DFT results

According to SevenNet-l3i5 (machine-learned potential), Cu12AlZnBi2 (P-6m2) has a bulk elastic modulus of 90 GPa.

At the PET-MAD-S 1.6 (machine-learned potential) level, ordered In0.2Ga0.8P (Cm) shows a bulk elastic modulus of 75 GPa.

According to GGA-PBEsol, La4Pt4BiSb3 (P-43m) has a bulk elastic modulus of 94 GPa.

According to PET-OMat-S (machine-learned potential), PdNiGeSi (Pmn2_1) has a bulk elastic modulus of 136 GPa.

According to PET-MAD-S 1.6 (machine-learned potential), YAlSc4In2N8 (C2/m) has a bulk elastic modulus of 195 GPa.

At the GGA-PBEsol level, ordered NiP0.5As0.5 (P-6m2) shows a bulk elastic modulus of 168 GPa.

At the PBE+D3(BJ) level, RhAsI (P3m1) shows a bulk elastic modulus of 58 GPa.

At the GGA-PBEsol level, SnSi5C6 (Pm) shows a bulk elastic modulus of 203 GPa.

According to GGA-PBEsol, ordered InP0.6Sb0.4 (I-4m2) has a bulk elastic modulus of 55 GPa.

Experimentally, ZrN (Fm-3m) has a bulk modulus of 216 GPa (single crystal, from measured single-crystal elastic constants). At the MACE-MPA-0 (machine-learned potential) level, B1 ZrN shows a bulk elastic modulus of 250 GPa.

At the r²SCAN+D3(BJ) level, Hf2ZrPtS8 (P-1) shows a bulk elastic modulus of 37 GPa.

According to GGA-PBE, Sc5InN6 (C2/m) has a bulk elastic modulus of 192 GPa.

At the GGA-PBE level, ordered Hf0.5Zr0.5N (C2/m) shows a bulk elastic modulus of 252 GPa.

At the PET-OMat-S+D3(BJ) (machine-learned potential) level, ordered BiSbSe0.5Te2.5 (P2/m) shows a bulk elastic modulus of 39 GPa.

According to SevenNet-0 (machine-learned potential), Nb6BiSb (Pm-3) has a bulk elastic modulus of 153 GPa.

At the PET-OMat-S (machine-learned potential) level, GaBAl6P8 (P1) shows a bulk elastic modulus of 86 GPa.

According to PET-OMat-S+D3(BJ) (machine-learned potential), AgAlCl4 (C2/m) has a bulk elastic modulus of 21 GPa.

According to MACE-MPA-0 (machine-learned potential), Na3TaNb2O9 (P-3m1) has a bulk elastic modulus of 180 GPa.

According to PET-OMat-S (machine-learned potential), Ag3In4 (Amm2) has a bulk elastic modulus of 47 GPa.

In the lab, Cu2O (Pn-3m) shows a bulk modulus of 110 GPa (cuprite, low-temperature limit). At the optB88-vdW level, Cu2O (Pn-3m) shows a bulk elastic modulus of 114 GPa.

According to LDA, BeAgGaS3 (P-1) has a bulk elastic modulus of 63 GPa.

According to SevenNet-0 (machine-learned potential), MgCdZn4O6 (R3) has a bulk elastic modulus of 122 GPa.

At the PET-MAD-S 1.6 (machine-learned potential) level, ordered Cd0.5Mg0.5S0.75Te0.25 (Pm) shows a bulk elastic modulus of 52 GPa.

At the r²SCAN+rVV10 level, ordered Ga0.5Al0.5N (P3m1) shows a bulk elastic modulus of 207 GPa.